Simulation summary

We ran DFT-r2SCAN on cubic perovskite PbTiO₃ and found that its volume per atom is 12 Å3/atom. Measurements on PbTiO3 (P4mm) find a volume of 12.68 Å³/atom (298 K, diffraction).
We ran r²SCAN+D3 on YOBr (P4/nmm) and found that its volume per atom is 20 Å3/atom.
We ran r²SCAN+U on Y₃CrO₆ (No. 148) and found that its volume per atom is 13 Å3/atom.
When PHSF₂ (No. 14) is calculated with r²SCAN+D4, the volume per atom is 16 Å3/atom.